Calculated properties

| Compound | Space group | Case | Functional | Remark | Result | experiment |
|---|---|---|---|---|---|---|
| V$_2$NbTaO$_{10}$ | Pm | - | DFT-r2SCAN | - | calculated band gap 2.1 eV | - |
| indium(III) phosphide | - | +2% biaxial strain in the (001) plane | GFN1-xTB (tight binding) | without LO-TO splitting | highest zone-center phonon frequency 325 cm-1 | unstrained InP (zinc blende, F-43m): highest zone-centre phonon 302 cm⁻¹ (confocal micro-Raman) |